| Crystal | Symmetry | Case | Theory | Calculated minimum direct band gap [eV] | experiment |
|---|---|---|---|---|---|
| zirconium(IV) silicate (ZrSiO₄) | No. 216 | - | HSE06@PBE | 6.480 | - |
| tetragonal magnesium difluoride (001) surface | - | t_film = 7.6 Å | HSE06+D3(BJ) | 7.983 | bulk MgF2 (P42/mnm): band gap = 12.4 eV (reflectance) |
| Ge₂N₄Si (010) surface | No. 11 | t_film = 4.5 Å | HSE06@PBE | 1.740 | - |
| In₃SSeTe | No. 8 | two-dimensional crystal, 1 monolayer | HSE06 | 2.294 | - |
| BrIK₂ (110) surface | No. 123 | t_film = 5.9 Å | PBE | 3.378 | - |
| Ge₂SeSnTe₂ (112̄0) surface | No. 156 | t_film = 8.3 Å | PBE | 0.704 | - |
| Al2PAs | Pmn21 | (100) surface, 9.9 Å film | PBEsol | 0.799 | - |
| O₄SiSn (100) surface | No. 113 | t_film = 8.9 Å | LDA | 1.848 | - |